Experiment gives NiAl (Pm-3m) a shear modulus of 71.5 GPa (B2, 298 K), a Young's modulus of 183.1 GPa (ultrasonic pulse-echo) and a Poisson's ratio of 0.31 (single crystal, aggregate average of measured single-crystal constants). DFT (PBE) predicts that CsCl-type NiAl has a D(E) averaged from about 0.2 eV below to about 0.2 eV above E_F of 0.425 states/eV per atom, an average v_F of 7.260 10⁵ m/s, an isotropic shear modulus μ (Hill approximation) of 71.82 GPa, a VRH Young's modulus of 187.3 GPa, an energy per atom referenced to the CuPt-type structure of -241.5 meV per atom and a VRH Poisson's ratio of 0.304. DFT (PBE) gives InFeO3 in Pm-3m a D(E) averaged from about 0.2 eV below to about 0.2 eV above E_F of 0.462 states/eV per atom, a spin polarization near the Fermi level of -48.37 %, a maximum site-projected spin moment of 2.509 μB, an isotropic shear modulus μ (Hill approximation) of 65.06 GPa, a VRH Young's modulus of 172.7 GPa and a single-crystal elastic constant C11 of 244.7 GPa. Measurements on unstrained Mn3AlC (perovskite type, Pm-3m) find an ordered moment of 1.25 μB (for Mn). revPBE predicts that the manganese aluminum carbide Mn3AlC in Pm-3m (-0.8% [110] uniaxial strain) has a D(E) averaged from about 0.2 eV below to about 0.2 eV above E_F of 0.734 states/eV per atom, a spin polarization near the Fermi level of -41.56 % and a maximum site-projected spin moment of 1.340 μB. DFT-LDA gives WMoCuAl5 intermetallic in P4/mmm (under biaxial strain of -0.8% in the (001) plane) (remark: doubtful) a D(E) averaged from about 0.2 eV below to about 0.2 eV above E_F of 0.118 states/eV per atom. DFT (PBE) gives S2 Se2 V1 W1 in P-6m2 a D(E) averaged from about 0.2 eV below to about 0.2 eV above E_F of 0.186 states/eV per atom, a spin polarization near the Fermi level of -10.67 % and a maximum site-projected spin moment of 1.156 μB. WC predicts that Ge1 Ni4 Si1 in P-6m2 has a D(E) averaged from about 0.2 eV below to about 0.2 eV above E_F of 0.586 states/eV per atom. r2SCAN meta-GGA gives the titanium gallium phosphide Ti2GaP3 in P-6m2 (remark: doubtful) a D(E) averaged from about 0.2 eV below to about 0.2 eV above E_F of 0.405 states/eV per atom. GFN1-xTB (tight binding) gives C1 Si1 in I-4m2 a D(E) averaged from about 0.2 eV below to about 0.2 eV above E_F of 0.319 states/eV per atom.